Calculated properties

| Compound | Space group | System | Theory | Volume [Å³/atom] | experiment |
|---|---|---|---|---|---|
| monoclinic BaAg2SiS3Se | P21 | - | MACE-MPA-0 (machine-learned potential) | 24 | - |
| BaBi2Nb2O9 | I4/mmm | - | rev-vdW-DF2 | 14 | - |
| tetragonal TiVO4 | I-4m2 | -1.5% biaxial strain in the (001) plane | PET-OMat-S (machine-learned potential) | 12 | - |
| orthorhombic PbGa2Se2Te2 | Cccm | - | PET-OMAD-S (machine-learned potential) | 28 | - |
| tetragonal Sc4Pd5In | P4/mmm | - | HSE | 18 | - |
| PtSn4-type IrSn4 | - | - | GGA-PBEsol | 23 | IrSn4 (I41/acd): volume 22.66 Å³/atom (diffraction) |
| monoclinic LaYFe2CSi2 | Cm | -2.4% uniaxial strain along [010] | HSE03 | 16 | - |
| tetragonal CoRu2Ni3GeSi5 | P4mm | - | r²SCAN | 12 | - |